Computed values

compound  symmetry  system  theory  theoretical E_g [eV]  experiment
Al2Te3  Imm2  on the lattice of Ga2Te3  DFT-PBEsol  0.79  unstrained Al2Te3 (phase not stated): band gap 2.5 eV
Cs2SnCl3Br  I4mm  -  DFT-PBEsol  1.31  -
Pb2Hg3ZnS6  P3m1  -  DFT-HSE06  1.37  -
hexagonal HfMnC  P6̄2m, No. 189  -  DFT-HSE06  0.00  -
SrB2S4  R-3  -  PBEsol+D3  2.62  -
Ca2Ir4CdSi3  P-4m2  -  TPSS  0.00  -
orthorhombic InGaPSb  P222₁, No. 17  -  DFT-HSE06  0.44  -
rhombohedral Cd₃Mg₂Te₅  R3m, No. 160  -  DFT (LDA)  0.92  Cd0.6Mg0.4Te (alloy, F-43m): band gap 2.35 eV (film, 5 K)